Calculated properties

* CuBiF4 (#166), at p = 2.5 GPa: r2SCAN meta-GGA (remark: doubtful) mean electron effective mass 0.94 electron masses
* Ga4Al2P3As3 (P3m1), -0.5% uniaxial strain along [11-20]: DFT (PBEsol) volume 21 Å³ per atom
* Li2CuF4 (#14): PBE+U (remark: doubtful) mean electron effective mass 5.46 electron masses
* PbOsAs2 (#160), at p = 4 GPa: r2SCAN meta-GGA density of states within about 0.2 eV of the Fermi level 0.649 states/eV per atom, mean Fermi velocity 4.541 10⁵ m/s
* ordered LaAl1.5In0.5 (#25): DFT (PBEsol) density of states within about 0.2 eV of the Fermi level 0.540 states/eV per atom, shear modulus (Hill average) 46.42 GPa, Young's modulus (Hill average) 112.5 GPa
* cubic aluminium nitride (#216): MACE-MPA-0+D3(BJ) (machine-learned potential) shear modulus (Hill average) 118.3 GPa, Young's modulus (Hill average) 299.0 GPa, elastic constant C11 300.7 GPa, elastic constant C12 165.5 GPa, elastic constant C44 172.2 GPa, Poisson's ratio (Hill average) 0.263 [experimental value: AlN (P63mc): shear modulus 126 GPa (ceramic, hot-pressed), Young's modulus 330 GPa (substrate ceramic); AlN (hexagonal, P63mc): Poisson's ratio 0.25 (ceramic)]
* orthorhombic silicon(IV) selenide (#72), +1% equibiaxial strain in (100), other strain components zero: rev-vdW-DF2 hole mass (harmonic mean over directions) 1.241 m_e
* Ga4Al2Sb2PN3 (#6), +1.6% uniaxial strain parallel to [001]: DFT (PBEsol) lattice constant a 6.951 Å, lattice constant b 3.327 Å, lattice constant c 9.517 Å, density 4.908 g/cm³, mean distance to the nearest neighbour 2.086 Å, shortest distance from Sb to its first shell of neighbours 2.553 Å
* PbSi2Ge3 (#20): PET-MAD-S 1.6 (machine-learned potential) formation energy 0.1 eV per atom
* RbCuMnN2 (#115), at p = 3 GPa: DFT (PBE) net magnetic moment 0.6 μB per atom
* VTaO4 (#119), AFM, alternating (110) planes: DFT (PBEsol) largest spin moment on one atom 1.489 μB, energy relative to the ferromagnetic start 128.2 meV per V atom
* Zn4TeSSe2 (P3m1): r2SCAN meta-GGA lattice constant a 4.035 Å, lattice constant c 39.74 Å, density 5.148 g/cm³, mean distance to the nearest neighbour 2.435 Å, shortest distance from Te to its first shell of neighbours 2.560 Å, longest distance from Te to its first shell of neighbours 2.639 Å
* cubic strontium zirconium oxide, at p = 7.5 GPa: HSE06@PBE theoretical smallest direct gap 5.593 eV
* LiNbSe3 (#167): DFT (PBE) (remark: doubtful) density of states within about 0.2 eV of the Fermi level 0.167 states/eV per atom
* In2AlPAs2 (#119): DFT (PBE) volume 26 Å³ per atom
* AlSb (aluminium antimonide) (#71): DFT (PBEsol) volume 23 Å³ per atom [experimental value: AlSb (F-43m): volume 28.86 Å³/atom (diffraction)]